{"compound": "orthorhombic Ti3MoSi4", "space_group": "Pmmm", "method": "DFT (PBEsol)", "volume [Å³ per atom]": 14.1}
{"compound": "cubic CoPt3", "space_group": "Pm-3m", "system": "parallel spin configuration", "observed": "Co0.25Pt0.75 (Pm-3m): saturation moment per atom 0.7 μB", "method": "DFT (LDA)", "magnetic moment [μB per atom]": 0.66}